Simulation summary

## Cu2Si [R-3m]
WC results
average DOS within approximately ±0.2 eV of the Fermi level: 0.260 states/eV per atom

## Li2Hg2PSb [R3m], -1% uniaxial strain along [1-100]
PET-MAD-S 1.6 (machine-learned potential) results
lowest q = 0 optical phonon frequency ν_opt (minus sign if imaginary): 22.89 1/cm

## KScS2 [#166]
r2SCAN+D3(BJ)-ATM results
remark: without LO-TO splitting
highest Γ-point phonon frequency: 341 1/cm

## TiNI [P4/nmm]
r2SCAN+D3(BJ) results
lowest q = 0 optical phonon frequency ν_opt (minus sign if imaginary): -64.01 1/cm

## Pb3Sn3S4Se2 [#156], uniaxial strain ∥ [0001]: +2%, transverse dimensions constant
N12 results
strain energy per atom: 0.882 meV per atom
σ (uniaxial, tension positive): 0.751 GPa

## KSr2Ca3 [#123]
HSE06 results
average DOS within approximately ±0.2 eV of the Fermi level: 0.939 states/eV per atom

## SnGe [P-3m1], at 2 GPa
optB88-vdW results
remark: without LO-TO splitting
highest Γ-point phonon frequency: 225 1/cm

## NaLi2MoF6 [#148], under uniaxial strain of +3% in the [0001] direction
PBEsol results
average volume per atom: 12.2 Å^3/atom

## Zn3SSeTe [#8]
r2SCAN results
orientationally averaged electronic relative permittivity εr,∞: 6.633
isotropically averaged refractive index n(λ → ∞): 2.575

## Ca2HfTiSb4 [P2/m]
r2SCAN results
D_calc: 6.054 g/cm3
average nearest-neighbor distance: 2.934 angstrom
lattice parameter a: 7.203 angstrom
b lattice parameter: 4.155 angstrom
c-axis length: 7.657 angstrom
conventional-cell β: 108.2 degrees

## rutile GeO2 [P42/mnm]
PBEsol results
total (electronic + ionic) dielectric constant: 14.1
experimental value: static permittivity = 14.5 (single crystal, in the basal plane, infrared reflectance)

## LiLaS2 [#164]
PBEsol results
average electron effective mass: 0.72 mₑ

## hexagonal Mg3BN3, ε_biax = -2% in the (0001) plane
PBEsol results
strain energy per atom: 7.400 meV per atom
⟨σ∥⟩ (tension positive): -4.845 GPa

## CrCuTe4 [#10], (100) in-plane biaxial strain of +3%, no out-of-plane cell relaxation
PBEsol results
net magnetic moment μ: 0.43 μ_B/atom

## ZnGeSe2 [P3m1]
rev-vdW-DF2 results
elastic tensor component C13: 29.33 GPa
elastic tensor component C33: 70.47 GPa
elastic tensor component C44: 22.47 GPa
isotropic Poisson ratio (VRH): 0.284

## La4Pd3O8 [#139], ε_biax = +1.6% in the (001) plane
PBEsol results
average DOS within approximately ±0.4 eV of the Fermi level: 0.154 states/eV per atom
strain energy per atom: 9.217 meV per atom
⟨σ∥⟩ (tension positive): 6.308 GPa